PtCu5 (P2/m) was studied in PET-OMat-S (machine-learned potential), where its volume equals 13 Å³/atom.

Within r²SCAN+D3(BJ), monoclinic AsFCl2 (Cm) (at p = 6 GPa) is found to have a volume of 20 Å³/atom.

Within PBEsol, InBN<sub>2</sub> (P-4m2) ([001] axis strained uniaxially by +1.5%) is found to have a volume of 10 Å³/atom.

Within PBEsol, ordered In<sub>0.5</sub>Ga<sub>0.5</sub>As (Cm) ((001)-plane biaxial strain: +0.75%) is found to have a volume of 26 Å³/atom.

Within HISS, WRu<sub>3</sub> (P6<sub>3</sub>/mmc) is found to have a volume of 14 Å³/atom.

Within optPBE-vdW, Ag<sub>2</sub>Ga<sub>2</sub>GeO<sub>6</sub> (C2/m) (under 9 GPa pressure) is found to have a volume of 12 Å³/atom.

Within PBEsol, Hf<sub>2</sub>Zr<sub>2</sub>TiCrN<sub>6</sub> (C2) (remark: not the ground state) is found to have a volume of 11 Å³/atom.

Within HSE06+D3(BJ), ordered InTe<sub>0.25</sub>Se<sub>0.5</sub>S<sub>0.25</sub> (Cm) ((100)-plane biaxial strain: -3%) is found to have a volume of 28 Å³/atom.

In experiments on VO2 (P42/mnm), the volume is 9.77 Å³/atom (diffraction). Within HSEsol, rutile vanadium(IV) oxide (P4<sub>2</sub>/mnm) is found to have a volume of 10 Å³/atom.

Sc<sub>3</sub>AlO (Pm-3m) was studied in r²SCAN, where its volume equals 17 Å³/atom.

Within Stillinger-Weber (force field), ordered Hg<sub>0.8</sub>Zn<sub>0.2</sub>S (I-4m2) ([100] axis strained uniaxially by +0.5%) is found to have a volume of 24 Å³/atom.

Within PBEsol, PbCdSnS<sub>3</sub> (P3m1) is found to have a volume of 23 Å³/atom.

Within r²SCAN, Pd<sub>3</sub>Au (I4/mmm) is found to have a volume of 16 Å³/atom.

Experiment gives Sc2Te3 (Fddd) a volume of 29.41 Å³/atom (298 K, diffraction). scandium sesquitelluride (Sc<sub>2</sub>Te<sub>3</sub>) (P2<sub>1</sub>/m) was studied in vdW-DF, where its volume equals 32 Å³/atom.

Ti<sub>2</sub>W<sub>5</sub> (R-3m) was studied in HSE06, where its volume equals 16 Å³/atom.

In the lab, unstrained CoFe (Pm-3m) shows a volume of 11.66 Å³/atom (diffraction). alpha′-CoFe ((110)-plane biaxial strain: -1.2%) was studied in r²SCAN, where its volume equals 11 Å³/atom.